{"compound": "platinum tin tantalum selenide PtSnTa₂Se₈", "space_group": "P3m1", "method": "rev-vdW-DF2", "average volume per atom [Å3/atom]": 23.1}
{"compound": "chromium fluoride Cr₂F₅", "space_group": "C2/c", "method": "HSE06", "magnetic moment [μB per atom]": 1.00}
{"compound": "CoFe intermetallic", "space_group": "Pm3̄m", "method": "PBEsol", "unit-cell edge length a [angstrom]": 2.797, "mass density [g/cc]": 8.708, "mean nearest-neighbour distance [angstrom]": 2.423, "shortest Co nearest-neighbour distance [angstrom]": 2.423, "distance from cobalt to the furthest atom in its first coordination sphere [angstrom]": 2.423, "lab value": "a = 2.856 Å, density = 8.2 g/cm³ (wairauite)"}
{"compound": "TaWS4", "space_group": "Cm", "method": "r2SCAN+rVV10", "near-Fermi-level density of states (DOS, window half-width ≈ 0.2 eV) [states/eV per atom]": 0.379}
{"compound": "ordered GaP₀.₂Sb₀.₈", "space_group": "I4̄", "method": "PBEsol+D3", "average volume per atom [Å3/atom]": 26.5}
{"compound": "FeCo₂Pt intermetallic", "space_group": "Pmm2", "system": "+0.8% uniaxial strain along [010]", "method": "PBEsol", "distance from iron to the furthest atom in its first coordination sphere [angstrom]": 2.638, "average lateral strain [%]": -0.204}
{"compound": "AlRu intermetallic", "space_group": "Pm3̄m", "system": "on the lattice of HfRu", "method": "PW91", "compression modulus [GPa]": 58}
{"compound": "Ga2NP", "space_group": "R3m", "system": "-1.6% uniaxial strain along [0001]", "method": "MACE-MPA-0 (machine-learned potential)", "average volume per atom [Å3/atom]": 16.1}
{"compound": "ScCu3Al2O6", "space_group": "C2/m", "method": "PBEsol", "lowest optical phonon frequency at Γ (imaginary shown as negative) [cm^-1]": 70.67}
{"compound": "CoCu2Al3", "space_group": "P4/mmm", "method": "PBE", "near-Fermi-level density of states (DOS, window half-width ≈ 0.2 eV) [states/eV per atom]": 0.319, "DOS spin polarization near E_F [%]": -15.09, "maximum site-projected spin moment [μB]": 0.501}
{"compound": "magnesium manganese vanadium oxide Mg₂MnVO₆", "space_group": "P4/mmm", "method": "PBE", "near-Fermi-level density of states (DOS, window half-width ≈ 0.2 eV) [states/eV per atom]": 0.213, "DOS spin polarization near E_F [%]": -36.14, "maximum site-projected spin moment [μB]": 2.674}
{"compound": "Ge₂HfO₅Zn", "space_group": "P3m1", "method": "SevenNet-0 (machine-learned potential)", "remark": "doubtful: it includes the strain energy of another functional's geometry", "E_f [eV per atom]": -1.77}
{"compound": "strontium nickel tantalum oxide Sr₃NiTa₂O₉", "space_group": "P3̄m1", "method": "PBE+U", "maximum site-projected spin moment [μB]": 1.800}
{"compound": "ordered Ga₀.₇₅Al₀.₂₅N", "space_group": "P4̄3m", "system": "-1% uniaxial strain along [111]", "method": "PBEsol", "lowest optical phonon frequency at Γ (imaginary shown as negative) [cm^-1]": 189.0, "one-third of the trace of the high-frequency dielectric tensor": 5.487, "n_avg (long-wavelength limit, mean over directions)": 2.342, "n_e − n_o": -0.015}
{"compound": "KGe2Br5", "space_group": "I4/mcm", "method": "PET-OMat-S (machine-learned potential)", "E_f [eV per atom]": -1.00}
{"compound": "Al₂AsB₆P₇", "space_group": "P3m1", "method": "LDA", "remark": "doubtful: it includes the strain energy of another functional's geometry", "E_f [eV per atom]": -0.23}
{"compound": "indium gallium oxide InGaO₃", "space_group": "R3c", "system": "+3% biaxial strain in the (11-20) plane, other dimensions held", "method": "PET-MAD-S 1.6+D3(BJ) (machine-learned potential)", "total energy per atom referenced to zero strain [meV/atom]": 23.47, "⟨σ_∥⟩ (tension positive) [GPa]": 10.54}
{"compound": "gallium indium phosphide Ga₂InP₃", "space_group": "P3m1", "system": "-1.5% biaxial strain in the (0001) plane", "method": "r2SCAN", "theoretical band gap [eV]": 1.47}
{"compound": "BIn₃N₄", "space_group": "P3m1", "method": "PBE", "E_f [eV per atom]": 0.25}
{"compound": "lead tin selenide Pb₄Sn₃Se₇", "space_group": "R3m", "method": "MACE-MPA-0 (machine-learned potential)", "lowest optical phonon frequency at Γ (imaginary shown as negative) [cm^-1]": 23.12}
{"compound": "Ge2Bi2Te5", "space_group": "Cm", "system": "-0.8% biaxial strain in the (001) plane", "method": "PBE", "average volume per atom [Å3/atom]": 33.1}
{"compound": "ordered SnS₁.₅Se₀.₅", "space_group": "Ima2", "system": "+1% biaxial strain in the (001) plane, other dimensions held", "method": "HSE06@PBE", "theoretical band gap [eV]": 1.50}
{"compound": "gallium scandium oxide Ga₃ScO₆", "space_group": "Cm", "system": "-2.4% biaxial strain in the (001) plane", "method": "PBEsol", "hole effective mass (harmonic mean over directions) [m_0]": 3.266, "total energy per atom referenced to zero strain [meV/atom]": 12.52, "⟨σ_∥⟩ (tension positive) [GPa]": -7.039}
{"compound": "silver cobalt vanadium oxide Ag₂CoV₂O₇", "space_group": "P4̄2₁m", "method": "r2SCAN", "maximum site-projected spin moment [μB]": 2.630}
{"compound": "PtAg3", "space_group": "P2/m", "method": "PBE", "E_f [eV per atom]": 0.04}
{"compound": "HgSiBi2", "space_group": "P3m1", "system": "at 6 GPa", "method": "PBEsol", "theoretical band gap [eV]": 0.00}
{"compound": "AlB₂N₃", "space_group": "Cmc2₁", "system": "-0.8% biaxial strain in the (010) plane", "method": "PBE", "total energy per atom referenced to zero strain [meV/atom]": 1.724, "⟨σ_∥⟩ (tension positive) [GPa]": -4.471}
{"compound": "3R-CuInO₂", "system": "-0.8% biaxial strain in the (10-10) plane", "method": "PBE", "lattice strain Δd/d_0 of the (101̄0) planes [%]": 0.799}
{"compound": "AuCu₂ intermetallic", "space_group": "P3̄m1", "system": "-3% uniaxial strain along [0001], other dimensions held", "method": "EAM (force field)", "total energy per atom referenced to zero strain [meV/atom]": 13.24, "stress along the uniaxial loading direction (positive for tension) [GPa]": -11.29}
{"compound": "magnesium copper selenide MgCu₂Se₂", "space_group": "P4̄m2", "system": "-0.5% uniaxial strain along [100]", "method": "PBEsol", "total energy per atom referenced to zero strain [meV/atom]": 0.102, "stress along the uniaxial loading direction (positive for tension) [GPa]": -0.333}
{"compound": "zirconium titanium tin sulfide ZrTiSn₂S₈", "system": "two-dimensional (2D) nanosheet, +1.5% biaxial strain in its plane", "method": "HSE06", "ionization potential [eV]": 7.22}
{"compound": "Si-II", "method": "PBE", "average volume per atom [Å3/atom]": 15.3, "lab value": "Si (Fd-3m): volume = 20.02 Å³/atom (300 K, diffraction)"}